{"formula": "As1 Cd1 Ge1 P1 Pb1", "sg": "P1", "xc": "PBEsol", "volume per atom [Å3/atom]": 24}
{"formula": "C2 Pt1 Sc1", "sg": "P4/nmm", "xc": "r2SCAN", "volume per atom [Å3/atom]": 12}
{"formula": "Ca2 O3 Sr1", "sg": "P-3m1", "case": "at 2 GPa", "xc": "PBEsol", "volume per atom [Å3/atom]": 14}
{"formula": "Al3 In1 N6 Sc2", "sg": "P-3m1", "case": "-0.8% biaxial strain parallel to (0001)", "xc": "r2SCAN", "volume per atom [Å3/atom]": 10}
{"formula": "C1 Ga2 Ti6", "sg": "P4/mmm", "case": "+1% [001] uniaxial strain", "xc": "PBEsol", "volume per atom [Å3/atom]": 15}
{"formula": "Hg1 I4 Mg2", "sg": "R-3m", "xc": "LDA", "volume per atom [Å3/atom]": 32}
{"formula": "Pt8PdAu3", "sg": "C2/m", "xc": "PBEsol", "volume per atom [Å3/atom]": 15}
{"formula": "S4 Sn3 Sr1", "sg": "R-3m", "xc": "r2SCAN", "volume per atom [Å3/atom]": 26}
{"formula": "Cu2 In1 Si1 Sr2", "sg": "P4mm", "xc": "PBEsol", "volume per atom [Å3/atom]": 23}
{"formula": "BaCe2Se3", "sg": "P-3m1", "xc": "r2SCAN", "remark": "doubtful", "volume per atom [Å3/atom]": 30}
{"formula": "Al1 As1 In2 P2", "sg": "P-3m1", "xc": "PET-OMat-S (machine-learned potential)", "volume per atom [Å3/atom]": 20}
{"formula": "Cr3Si-type Ti3Pt", "case": "at 4.5 GPa", "xc": "SevenNet-0 (machine-learned potential)", "volume per atom [Å3/atom]": 16, "lab value": "Ti3Pt (Pm-3n) at ambient pressure: volume 15.91 Å³/atom (diffraction)"}